[GGA-PBEsol] ordered W0.5Mo0.5O3 [P4/mmm, no. 123], at 12 GPa: lattice constant a = 3.742 Å, lattice constant c = 7.483 Å, density = 5.956 g/cm³, mean distance to the nearest neighbour = 1.868 Å, shortest distance from O to its first shell of neighbours = 1.864 Å, longest distance from O to its first shell of neighbours = 1.877 Å
[GGA-PBE] TiTaSiGe [Pmmm, no. 47], -2% uniaxial strain along [100]: lattice constant a = 3.543 Å, lattice constant b = 4.673 Å, lattice constant c = 7.673 Å, density = 8.615 g/cm³, mean distance to the nearest neighbour = 2.596 Å, shortest distance from Ge to its first shell of neighbours = 2.579 Å
[r²SCAN] SrFe2HfO6 [R3, no. 146], +1% biaxial strain in the (0001) plane: lattice constant a = 5.434 Å, lattice constant c = 13.95 Å, density = 6.615 g/cm³, mean distance to the nearest neighbour = 2.019 Å, shortest distance from Sr to its first shell of neighbours = 2.434 Å, longest distance from Sr to its first shell of neighbours = 2.665 Å
[PBE+U] FeVCrO4 [Imma, no. 74]: lattice constant a = 6.113 Å, lattice constant b = 6.140 Å, lattice constant c = 8.415 Å
[LDA] ordered W0.25Mo0.75N [Imm2, no. 44], -2.4% uniaxial strain along [001]: lattice constant a = 2.852 Å, lattice constant b = 11.37 Å, lattice constant c = 4.793 Å, density = 11.28 g/cm³, mean distance to the nearest neighbour = 2.136 Å, shortest distance from Mo to its first shell of neighbours = 2.134 Å
[GGA-PBE] ordered AlSb0.5As0.5 [R3m, no. 160], -0.8% biaxial strain in the (0001) plane: lattice constant a = 4.197 Å, lattice constant c = 20.85 Å, density = 3.926 g/cm³, mean distance to the nearest neighbour = 2.535 Å, shortest distance from Al to its first shell of neighbours = 2.487 Å, longest distance from Al to its first shell of neighbours = 2.688 Å
[GGA-PBE] Fe2CoPd [P4/mmm, no. 123]: lattice constant a = 2.744 Å, lattice constant c = 6.740 Å, density = 9.063 g/cm³, mean distance to the nearest neighbour = 2.515 Å, shortest distance from Fe to its first shell of neighbours = 2.457 Å, longest distance from Fe to its first shell of neighbours = 3.014 Å
[GGA-PBE] Nb4AlTe8 [F-43m, no. 216]: lattice constant a = 11.24 Å, density = 6.638 g/cm³, mean distance to the nearest neighbour = 2.700 Å
[r²SCAN] Nb2O5 [I4/mmm]: lattice constant a = 5.240 Å, lattice constant c = 9.599 Å, density = 3.350 g/cm³, mean distance to the nearest neighbour = 1.907 Å, shortest distance from Nb to another atom = 1.887 Å [expt.: Nb2O5 (phase not stated): density = 4.47 g/cm³ (theoretical (fully dense))]
[GGA-PBE] MgB2ZrO6 [R-3, no. 148]: lattice constant a = 4.791 Å, lattice constant c = 15.34 Å, density = 3.809 g/cm³, mean distance to the nearest neighbour = 1.538 Å
[r2SCAN+D3(BJ)] Mo3ReS8 [Imm2], -1% biaxial strain in the (010) plane: lattice constant a = 3.132 Å, lattice constant b = 24.70 Å, lattice constant c = 5.447 Å, density = 5.758 g/cm³, mean distance to the nearest neighbour = 2.386 Å, shortest distance from Mo to its first shell of neighbours = 2.393 Å
[PBE+D3(BJ)] WSSe [P3m1, no. 156], +2.4% biaxial strain in the (0001) plane: lattice constant a = 3.290 Å, lattice constant c = 24.69 Å, density = 8.460 g/cm³, mean distance to the nearest neighbour = 2.477 Å, shortest distance from S to its first shell of neighbours = 2.429 Å, longest distance from S to its first shell of neighbours = 2.439 Å
[GGA-PBEsol] TaWN2 [P-6m2, no. 187]: lattice constant a = 2.887 Å, lattice constant c = 5.743 Å, density = 15.73 g/cm³, mean distance to the nearest neighbour = 2.194 Å, shortest distance from N to its first shell of neighbours = 2.188 Å, longest distance from N to its first shell of neighbours = 2.212 Å
[PBE+D3(BJ)] W3MoS8 [P-6m2], at 2 GPa: lattice constant a = 3.136 Å, lattice constant c = 23.70 Å, density = 7.439 g/cm³, mean distance to the nearest neighbour = 2.399 Å, shortest distance from W to its first shell of neighbours = 2.401 Å, longest distance from W to its first shell of neighbours = 2.401 Å
[r²SCAN] Ge2Si [I-4m2, no. 119], -1% biaxial strain in the (110) plane: lattice constant a = 3.948 Å, lattice constant c = 16.55 Å, density = 4.464 g/cm³, mean distance to the nearest neighbour = 2.401 Å, shortest distance from Ge to its first shell of neighbours = 2.394 Å, longest distance from Ge to its first shell of neighbours = 2.432 Å
[GGA-PBE] cubic perovskite SrNbO3 [Pm-3m]: lattice constant a = 4.060 Å, density = 5.672 g/cm³, mean distance to the nearest neighbour = 2.198 Å [expt.: a = 4.023 Å (cubic perovskite)]
[r²SCAN] Ba2LaCu3O7 [Pmmm, no. 47], -1% biaxial strain in the (001) plane: lattice constant a = 3.842 Å, lattice constant b = 3.887 Å, lattice constant c = 11.86 Å, density = 6.717 g/cm³, mean distance to the nearest neighbour = 2.091 Å, shortest distance from La to its first shell of neighbours = 2.493 Å [expt.: Ba2LaCu3O7 (La-123 structure, Pmmm): a = 3.923, c = 11.782 Å (X-ray diffraction, on the paper's own axes)]
[GGA-PBE] TiCo2Al [P4/mmm]: lattice constant a = 4.112 Å, lattice constant c = 2.930 Å, density = 6.459 g/cm³, mean distance to the nearest neighbour = 2.525 Å, shortest distance from Co to its first shell of neighbours = 2.525 Å, longest distance from Co to its first shell of neighbours = 2.525 Å
[GGA-PBEsol] LiYAgP2 [Pmmm, no. 47], -2% uniaxial strain along [010]: lattice constant a = 3.863 Å, lattice constant b = 3.827 Å, density = 5.301 g/cm³, mean distance to the nearest neighbour = 2.509 Å, mean transverse strain = 0.739 %
[GGA-PBEsol] hydrophilite (CaCl2): lattice constant a = 6.189 Å, lattice constant b = 6.414 Å, lattice constant c = 4.124 Å, density = 2.251 g/cm³, mean distance to the nearest neighbour = 2.716 Å [expt.: a = 6.261, b = 6.429, c = 4.167 Å (298 K, X-ray powder diffraction, on the paper's own axes), density = 2.15 g/cm³ (hydrophilite)]
[GGA-PBEsol] TaWMoSi6 [Cm]: lattice constant a = 8.567 Å, lattice constant b = 3.207 Å, lattice constant c = 9.699 Å, density = 8.463 g/cm³, mean distance to the nearest neighbour = 2.620 Å, β of the conventional cell = 112.1 °
[GGA-PBEsol] TaNbP2 [Pc], -2% biaxial strain in the (001) plane: lattice constant a = 4.594 Å, lattice constant b = 4.594 Å, lattice constant c = 6.192 Å, density = 9.189 g/cm³, mean distance to the nearest neighbour = 2.493 Å, shortest distance from Ta to its first shell of neighbours = 2.492 Å
[GGA-PBEsol] Ba2FeNbO6 [P4/mmm, no. 123], -2% biaxial strain in the (001) plane: lattice constant a = 3.914 Å, lattice constant c = 8.445 Å, density = 6.667 g/cm³, mean distance to the nearest neighbour = 2.121 Å, shortest distance from Nb to its first shell of neighbours = 1.957 Å, longest distance from Nb to its first shell of neighbours = 1.977 Å
[GGA-PBE] In2Al2As2SbP [Pm]: lattice constant a = 6.012 Å, lattice constant b = 4.251 Å, lattice constant c = 8.510 Å, density = 4.476 g/cm³, mean distance to the nearest neighbour = 2.524 Å, β of the conventional cell = 90.31 °
[GGA-PBEsol] LuNbS4 [I-4m2, no. 119], at 3 GPa: lattice constant a = 4.959 Å, lattice constant c = 10.45 Å, density = 5.120 g/cm³, mean distance to the nearest neighbour = 2.436 Å, mean distance from the Lu site to its 6 nearest neighbours = 2.534 Å
[GGA-PBE] MnP-type FeP [Pnma], -0.5% biaxial strain in the (001) plane: lattice constant a = 5.133 Å, lattice constant b = 3.034 Å, lattice constant c = 5.790 Å, density = 6.396 g/cm³, mean distance to the nearest neighbour = 2.224 Å, shortest distance from P to its first shell of neighbours = 2.224 Å [expt.: FeP (orthorhombic MnP-type, Pnma): a = 5.197, b = 3.099, c = 5.794 Å (300 K, Pnma setting, diffraction, on the paper's own axes); unstrained FeP (orthorhombic, Pnma): density = 6.07 g/cm³]
[GGA-PBEsol] GaAlN2 [P3m1], -1% uniaxial strain along [11-20]: lattice constant a = 3.146 Å, lattice constant c = 5.104 Å, density = 4.766 g/cm³, mean distance to the nearest neighbour = 1.906 Å, shortest distance from Ga to its first shell of neighbours = 1.928 Å, longest distance from Ga to its first shell of neighbours = 1.959 Å
[GGA-PBEsol] CoNiBr4, freestanding sheet: lattice constant a = 3.585 Å, lattice constant b = 6.311 Å, mean distance to the nearest neighbour = 2.504 Å, height between the outermost atoms = 2.829 Å
[GGA-PBEsol] Cu2GaAl2 [P3m1], at 6 GPa: lattice constant a = 4.034 Å, lattice constant c = 4.888 Å, density = 6.047 g/cm³, mean distance to the nearest neighbour = 2.409 Å, shortest distance from Al to its first shell of neighbours = 2.404 Å, longest distance from Al to its first shell of neighbours = 2.903 Å
[GGA-PBE] Ti2Pt2GeSi [R3m, no. 160], -0.8% biaxial strain in the (0001) plane: lattice constant a = 4.168 Å, lattice constant c = 20.73 Å, density = 9.368 g/cm³, mean distance to the nearest neighbour = 2.550 Å, shortest distance from Si to its first shell of neighbours = 2.543 Å, longest distance from Si to its first shell of neighbours = 2.546 Å
[GGA-PBEsol] HgSbSeS2, sheet: lattice constant a = 6.475 Å, lattice constant b = 6.523 Å, mean distance to the nearest neighbour = 2.415 Å, height between the outermost atoms = 5.308 Å, shortest distance from S to its first shell of neighbours = 2.364 Å, longest distance from S to its first shell of neighbours = 2.711 Å
[GGA-PBEsol] WC-type VC, +1% biaxial strain in the (0001) plane: lattice constant a = 2.834 Å, lattice constant c = 2.641 Å, density = 5.693 g/cm³, mean distance to the nearest neighbour = 2.102 Å, shortest distance from C to its first shell of neighbours = 2.102 Å, longest distance from C to its first shell of neighbours = 2.102 Å [expt.: unstrained VC (Fm-3m): density = 5.77 g/cm³ (specific gravity)]